Computed values

## L10 CoPt (P4/mmm)
PET-OMat-S (machine-learned potential) results
cell volume per atom: 13.4 A^3/atom
observed: volume = 13.34 Å³/atom (diffraction)

## tetragonal Pb2BiVO6 (P4/mmm)
GGA-PBE results
remark: not the ground state; doubtful: it includes the strain energy of another functional's geometry
ΔEf: -1.31 eV atom⁻¹

## monoclinic NbMoSe4 (Cm), -1.5% axial strain in the [100] direction
GFN1-xTB (tight binding) results
cell volume per atom: 18.2 A^3/atom

## rhombohedral SbInSe2Te (R3m)
PBE+D3(BJ) results
G_VRH: 13.84 GPa
VRH-averaged elastic modulus E: 36.85 GPa
elastic modulus C11: 74.25 GPa
elastic modulus C12: 34.44 GPa
elastic modulus C13: 23.40 GPa
elastic modulus C33: 39.21 GPa

## tetragonal Cu2TlGaS4 (I-4)
GGA-PBEsol results
cell volume per atom: 20.1 A^3/atom

## rhombohedral Ir4SiGe3 (R3)
GGA-PBE results
remark: doubtful
N(E) within ~0.2 eV of EF: 0.121 states/eV per atom

## cubic K2SiF6 (potassium fluorosilicate) (Fm-3m), -1% (111) biaxial strain
GGA-PBE results
calculated min. direct gap: 8.218 eV
observed: unstrained K2SiF6 (Fm-3m): optical gap = 9.6 eV (powder, 7.3 K, exciton peak in synchrotron VUV luminescence excitation spectrum)

## orthorhombic VTi3Si4 (Pmmm), +1% (001) biaxial strain
GGA-PBEsol results
a-axis length: 3.535 angstrom
b: 4.226 angstrom
c-axis lattice parameter: 7.448 angstrom
theoretical density: 4.580 g/cc
mean NN distance: 2.554 angstrom
d_min(V–first shell): 2.537 angstrom

## rhombohedral GaAl3O6 (R-3), +2% (0001) biaxial strain
PBE0@PBE results
calculated min. direct gap: 6.489 eV
observed: GaAl3O6 (alloy, R-3c): band gap = 7.88 eV (film, XPS energy-loss onset)

## rhombohedral Ta2WCo9 (R3m)
vdW-DF-cx results
cell volume per atom: 11.5 A^3/atom

## orthorhombic AlB2N3 (Cmcm)
rev-vdW-DF2 results
remark: doubtful
directional harmonic mean hole mass ⟨1/mh*⟩⁻¹: 1.012 mₑ

## L12 Pt3Fe (Pm-3m)
GGA-PBEsol results
remark: not the ground state
cell volume per atom: 14.3 A^3/atom
observed: volume = 14.42 Å³/atom (diffraction)

## rhombohedral BTO
HSE results
calculated min. direct gap: 4.466 eV
observed: BaTiO3 (tetragonal, P4mm): smallest direct gap = 3.05 eV (single crystal, 298 K, from k^2 extrapolation, optical absorption edge)

## tetragonal Ba2TaZrO6 (P4/mmm), external pressure of 7.5 GPa
r²SCAN results
cell volume per atom: 13.8 A^3/atom

## orthorhombic ErMnAs3 (Pbcm)
GGA-PBE results
a-axis length: 11.94 angstrom
b: 5.655 angstrom
c-axis lattice parameter: 5.508 angstrom

## BiSb3Se2Te4 (R3m), -4.5% biaxial strain in the (0001) plane
DFT-LDA results
strain-induced change in total energy: 34.16 meV per atom
half-trace of the in-plane stress tensor (compression negative): -4.240 GPa

## trigonal InBiS2 (P3m1)
rev-vdW-DF2 results
cell volume per atom: 36.8 A^3/atom

## monoclinic HfWTi2Si4 (Pm)
PET-MAD-S 1.6 (machine-learned potential) results
cell volume per atom: 15.0 A^3/atom

## SnCSi6 (P-42m), -1% biaxial strain in the (001) plane
GGA-PBE results
strain-induced change in total energy: 2.011 meV per atom
half-trace of the in-plane stress tensor (compression negative): -1.643 GPa

## orthorhombic WMo2 (Fmmm)
DFT-LDA results
N(E) within ~0.2 eV of EF: 0.558 states/eV per atom
average vF: 7.557 10⁵ m/s

## CoZnMn4O8 (F-43m)
PBE+U results
a-axis length: 8.572 angstrom

## tetragonal AlVS4 (I-4)
GGA-PBEsol results
lowest zone-center optical phonon frequency (negative if imaginary): 88.52 cm^-1

## monoclinic CdHg2Te3 (C2), +0.75% axial strain in the [100] direction
GGA-PBEsol results
cell volume per atom: 30.2 A^3/atom

## rhombohedral GaBP2 (R3m), -1% axial strain in the [0001] direction
MACE-MPA-0 (machine-learned potential) results
cell volume per atom: 15.8 A^3/atom